Calculated properties

VPrO₄ (space group I4₁/amd, No. 141) was studied in hybrid DFT (HSE06) (remark: 4f levels left out), where its theoretical minimum direct energy gap equals 4.53 eV. Experimentally, it has a band gap of 3.06 eV (optical absorption). Within hybrid DFT (HSE06), Re₃Ba₅O₁₅Br (space group P6₃cm, No. 185) is found to have a theoretical minimum direct energy gap of 4.09 eV. B2P2O7F2 (space group C2) was studied in hybrid DFT (HSE06), where its theoretical minimum direct energy gap equals 8.66 eV. Pb₂BaF₆ (space group I4/mmm, No. 139) was studied in hybrid DFT (HSE06), where its theoretical minimum direct energy gap equals 6.05 eV. AuKSe (space group Cmme, No. 67) was studied in hybrid DFT (HSE06), where its theoretical minimum direct energy gap equals 3.18 eV. MoCrSrS₄ (space group Pm, No. 6) was studied in hybrid DFT (HSE06), where its theoretical minimum direct energy gap equals 1.73 eV. ZnLiN (space group P6₃mc, No. 186) was studied in hybrid DFT (HSE06), where its theoretical minimum direct energy gap equals 1.34 eV. When ZnLiN (F-43m) is measured, the band gap is 1.98 eV (photoacoustic spectroscopy). Ir₂In₃CuS₈ (space group Imm2, No. 44) was studied in hybrid DFT (HSE06), where its theoretical minimum direct energy gap equals 1.40 eV.